Simulation summary

According to MACE-MPA-0 (machine-learned potential), Ag2ZnSiS2Se2 in C2 has a θD from the mean sound velocity of 216.5 K.
According to r2SCAN, Mg2Zn2S3Te in P3m1 (at 4 GPa) has an average volume per atom of 22.0 Å^3/atom.
At the PBEsol+SOC level, La2RuRhGe2 in P-4m2 (remark: doubtful: it includes the strain energy of another functional's geometry) shows a formation energy from the elements of -0.81 eV per atom.
According to r2SCAN+SOC, Ti4PdAg3 in P4/mmm (on the lattice of Sc4PdAg3) has an electronic density of states near the Fermi level (within about 0.2 eV) of 0.882 states/eV per atom, a maximum site-projected spin moment of 1.084 Bohr magnetons and a maximum on-site orbital magnetic moment (absolute value) of 0.011 Bohr magnetons.
At the PBEsol level, Co2NiSn3 in C2/m shows an electronic density of states near the Fermi level (within about 0.2 eV) of 0.681 states/eV per atom, a modulus of rigidity (Hill average) of 32.23 GPa, an isotropic Young's modulus in the Voigt–Reuss–Hill (VRH) scheme of 87.81 GPa, a ν (Hill average) of 0.362, a longitudinal wave velocity of the polycrystalline aggregate of 4.005 km s⁻¹ and a transverse elastic wave velocity in the polycrystal of 1.861 km s⁻¹.
At the PET-OMat-S (machine-learned potential) level, CsHgSb in R3m (remark: without LO-TO splitting) shows a highest-frequency Γ mode without LO–TO splitting of 110 cm⁻¹.
At the HSE06 level, KAuTe in P6_3/mmc shows a formation energy from the elements of -0.75 eV per atom.
At the r2SCAN level, ordered W0.5Mo0.5 in C2/m shows an electronic density of states near the Fermi level (within about 0.2 eV) of 0.472 states/eV per atom, a direction-averaged ωp of 7.647 eV and a product of resistivity and electron mean free path, averaged over directions of 7.810 10⁻¹⁶ Ω m².
At the PBEsol level, ScLiZnAl in F-43m shows a bulk modulus B0 of 74 GPa.
According to PET-OMat-S (machine-learned potential), ordered W0.5Mo0.5Al5 in P312 has an average volume per atom of 15.4 Å^3/atom.
At the LDA level, TiSi3C4 in R3m shows an electron band mass of 0.86 m0.
According to HLE17, Nb2W3Mo4 in P-3m1 (-0.5% biaxial strain in the (0001) plane) has an electronic density of states near the Fermi level (within about 0.2 eV) of 0.552 states/eV per atom.
According to HSE06, ordered In0.75Ga0.25P in P-43m (remark: doubtful: it includes the strain energy of another functional's geometry) has a mixing energy relative to InP and GaP in the F-43m structure of 17.83 meV atom⁻¹.
According to PBEsol, LaY2In in P4/mmm has an elastic stiffness coefficient c13 of 34.71 GPa, an elastic stiffness coefficient c33 of 51.18 GPa, an elastic stiffness coefficient c44 of 45.67 GPa, a direction-averaged ωp of 3.563 eV, an intraband plasma energy for polarisation parallel to the basal plane of 3.784 eV and an unscreened plasma frequency along c of 3.074 eV.
At the rVV10 level, ScGaS3 in P2_1/m shows a highest Γ-point phonon frequency of the simulation cell of 382.1 cm⁻¹.
According to vdW-DF-cx, Ba3MgCd2O6 in C2 (remark: doubtful: it includes the strain energy of another functional's geometry) has a formation energy from the elements of -2.20 eV per atom.
According to r2SCAN, Cu2CdSiSe4 in I-42m has an average volume per atom of 22.4 Å^3/atom.
According to PBEsol, MgMoAu2 in P4/mmm has an average volume per atom of 16.3 Å^3/atom.
According to LDA, InB2As2Sb in Imm2 has an electronic density of states near the Fermi level (within about 0.2 eV) of 0.276 states/eV per atom.
According to PBEsol, W2NbB2 in P4/mbm has an elastic stiffness coefficient c33 of 548.1 GPa, an elastic stiffness coefficient c44 of 204.7 GPa, a ν (Hill average) of 0.252, a longitudinal wave velocity of the polycrystalline aggregate of 6.415 km s⁻¹, a transverse elastic wave velocity in the polycrystal of 3.695 km s⁻¹ and a θD from the mean sound velocity of 538.2 K.
At the r2SCAN level, ZrHfTiO in Immm shows an electronic density of states near the Fermi level (within about 0.4 eV) of 0.506 states/eV per atom, a highest Γ-point phonon frequency of the simulation cell of 528.0 cm⁻¹ and a mixing energy relative to ZrTi2O and ZrHf2O in the Cmmm structure of -2.114 meV atom⁻¹.
According to PBEsol, ordered ZnS0.25Se0.75 in Cm has a low-frequency dielectric constant of 10.0.
At the r2SCAN+D3(BJ) level, VSe2 in R3m shows an average volume per atom of 20.3 Å^3/atom.
At the r2SCAN level, HfRhAs in F-43m (on the lattice of TiRhAs) shows an average distance from each atom to its closest neighbor of 2.538 Å and a mean bond length between the Hf site and its 4 nearest neighbours of 2.538 Å.
At the PBEsol level, Sc2HfAu in P4/mmm shows a mass density of 9.427 g cm⁻³, an average distance from each atom to its closest neighbor of 2.960 Å, a unit cell dimension a of 3.220 Å, a c-axis length of 7.907 Å and a mean bond length between the Au site and its 12 nearest neighbours of 3.008 Å.
In the lab, unstrained Sn (Fd-3m) shows a volume of 34.19 Å³/atom (diffraction). According to PET-MAD-S 1.6 (machine-learned potential), alpha-Sn in Fd-3m (+1.5% biaxial strain in the (001) plane) has an average volume per atom of 36.1 Å^3/atom.
According to rVV10, Mg3NCl2I in Pm (remark: without LO-TO splitting) has a highest-frequency Γ mode without LO–TO splitting of 607 cm⁻¹.
At the rSCAN level, GaAlBP3 in P3m1 shows an average volume per atom of 17.6 Å^3/atom.
At the GFN1-xTB (tight binding) level, InAlP2 in P-4m2 (+1% biaxial strain in the (110) plane) shows a strain energy of 1.247 meV atom⁻¹ and a mean in-plane normal stress in the tension-positive convention of 0.834 GPa.
At the PBEsol level, In5P2As2Sb in Imm2 shows an average volume per atom of 28.2 Å^3/atom.
At the PBEsol+DMFT level, TaV2Si6 in C222 shows a computed E_gap of 0.00 eV.
At the HSE12 level, LaNi4Ge in Cmmm shows a computed E_gap of 0.00 eV.